{"formula": "InAlP2", "sg": "P-4m2", "case": "+1% uniaxial strain along [110]", "xc": "HSE06", "calculated direct band gap [eV]": 2.299, "measured": "In0.5Al0.5P (zincblende random alloy, F-43m): smallest direct gap = 2.6 eV (film, low-temperature optical absorption)"}
{"formula": "B₂NP", "sg": "P3m1", "xc": "PBEsol", "remark": "without LO-TO splitting", "maximum zone-center phonon frequency (no LO-TO splitting) [cm-1]": 964}